[PET-OMAD-S (machine-learned potential)] Pd2AgZn in Fm-3m, at 16 GPa: lowest zone-centre optic mode frequency (negative when imaginary) = 180.3 cm⁻¹
[r2SCAN] Mg2SiSe4 in Fd-3m, at 1.5 GPa: lowest zone-centre optic mode frequency (negative when imaginary) = 75.74 cm⁻¹
[PBEsol] InAl4AsSb4 in R3m, -1.5% uniaxial strain along [11-20]: lowest zone-centre optic mode frequency (negative when imaginary) = 28.91 cm⁻¹
[HSE06] Cd5ZnSeS3Te2 in Cm, -3% biaxial strain in the (010) plane, other dimensions held: lowest zone-centre optic mode frequency (negative when imaginary) = 29.72 cm⁻¹
[r2SCAN] M-type lutetium tantalate, -2.4% biaxial strain in the (001) plane, other dimensions held: lowest zone-centre optic mode frequency (negative when imaginary) = 117.3 cm⁻¹, one-third of the trace of the high-frequency dielectric tensor = 4.502, isotropically averaged refractive index n(λ → ∞) = 2.122 [observed: unstrained LuTaO4 (M'-type fergusonite, P2/a, P2/c): electronic permittivity 4.18 (ceramic, 300 K, infrared reflectivity fit)]
[PBEsol] SrInClBr2 in P21/m, +2.4% biaxial strain in the (001) plane: lowest zone-centre optic mode frequency (negative when imaginary) = 27.84 cm⁻¹, one-third of the trace of the high-frequency dielectric tensor = 3.988, isotropically averaged refractive index n(λ → ∞) = 1.997
[HSE06] LaAu4Pd in F-43m: lowest zone-centre optic mode frequency (negative when imaginary) = 39.67 cm⁻¹
[PBEsol] Ti3NbRu4 in P4/mmm: lowest zone-centre optic mode frequency (negative when imaginary) = 81.56 cm⁻¹
[PBEsol] ordered Sr0.75Ca0.25Se2 in P2, +2.4% uniaxial strain along [001], other dimensions held: lowest zone-centre optic mode frequency (negative when imaginary) = 49.51 cm⁻¹
[SevenNet-l3i5 (machine-learned potential)] TaPd2 in Immm, -0.75% biaxial strain in the (100) plane: lowest zone-centre optic mode frequency (negative when imaginary) = 97.33 cm⁻¹
[PBEsol] InAl7As5Bi3 in R3m, on the lattice of InAl7As5Sb3: lowest zone-centre optic mode frequency (negative when imaginary) = 20.32 cm⁻¹
[PBEsol] ScYInGa in P4mm: lowest zone-centre optic mode frequency (negative when imaginary) = 104.8 cm⁻¹, phonon resistivity ρ_ph perpendicular to c at T = 300 K = 34.76 micro-ohm cm, c-axis ρ_e-ph at 300 K = 38.57 micro-ohm cm, EPC constant λ = 0.307, electron MFP at 300 K = 6.460 nm
[PBEsol] FeCu4S4 in I-42m, at 3 GPa: lowest zone-centre optic mode frequency (negative when imaginary) = 79.64 cm⁻¹
[PBEsol] LiSrRhF6 in P312: lowest zone-centre optic mode frequency (negative when imaginary) = 92.21 cm⁻¹, one-third of the trace of the high-frequency dielectric tensor = 2.499, isotropically averaged refractive index n(λ → ∞) = 1.581, birefringence (n_e − n_o) = -0.010
[PBEsol] Y4NbV3Si4 in I-42m, on the lattice of Sc4NbV3Si4: lowest zone-centre optic mode frequency (negative when imaginary) = 122.7 cm⁻¹
[r2SCAN] D03 Fe3Ga in Fm-3m, +6.75% shear strain between [001] and [110]: lowest zone-centre optic mode frequency (negative when imaginary) = 180.8 cm⁻¹